tetragonal NbTbBa₂O₆ in I4/m was studied in revPBE+D3, where its ΔEf equals -3.08 eV atom⁻¹. UB4 in P4/mbm was studied in PET-OMat (a learned potential that was trained on PBE), at its own relaxed structure and not DFT's, where its ΔEf equals -0.50 eV atom⁻¹. When UB4 (P4/mbm) is measured, the formation enthalpy is -245.6 kJ/mol (298 K). Within optB86b-vdW, FeSi-type OsSi in P213 is found to have a ΔEf of -0.32 eV atom⁻¹. As measured, it has a formation enthalpy of -65.2 kJ/mol (298 K). tetragonal dimolybdenum nitride was studied in r²SCAN+D4, where its ΔEf equals -0.37 eV atom⁻¹. In the lab, Mo2N (I41/amd) shows a formation enthalpy of -69.61 kJ/mol (powder, 298 K, combustion calorimetry).